Computed values

| compound | symmetry | case | functional | remark | result | experiment |
|---|---|---|---|---|---|---|
| orthorhombic ordered WS₁.₅Se₀.₅ | Pmm2 | uniaxial strain ∥ [001]: -1% | PBE+D3(BJ) | - | energy relative to the unstrained structure 1.294 meV atom⁻¹; uniaxial stress (tension positive) -2.317 GPa | - |
| orthorhombic ordered Nb₀.₅Ta₀.₅Al₃ | Cmmm | - | MACE-MPA-0 (machine-learned potential) | without LO-TO splitting | highest optical phonon frequency at Γ 376 cm-1 | - |
| rhombohedral TaAsCl | R3m | pressure: 1 GPa | DFT (PBEsol) | - | D(E) averaged from about 0.2 eV below to about 0.2 eV above E_F 0.466 states/eV per atom | - |
| tetragonal lanthanum indium nitride (LaInN₂) | P4/mmm | - | r2SCAN meta-GGA | - | a-axis lattice constant 3.587 Å; c 4.977 Å; density ρ 7.304 g/cc; mean nearest-neighbour distance 2.489 Å; shortest In–neighbor distance in the first coordination shell 2.489 Å; longest In bond length in the first coordination shell 2.537 Å | - |
| orthorhombic iron cobalt oxide (FeCo₂O₄) | Imma | - | PBE+U | - | cell volume per atom 10 Å³/atom | - |
| AgAs2 | Pa-3 | - | DFT (PBEsol) | doubtful: it includes the strain energy of another functional's geometry | energy relative to the Pnnm phase -9.73 meV atom⁻¹ | - |
| V₅B₂Si T2 phase | - | - | PET-OMat-S (machine-learned potential) | - | cell volume per atom 11 Å³/atom | volume 11.38 Å³/atom (diffraction) |
| SrAl2SnO6 | I-42m | - | r2SCAN meta-GGA | - | cell volume per atom 10 Å³/atom | - |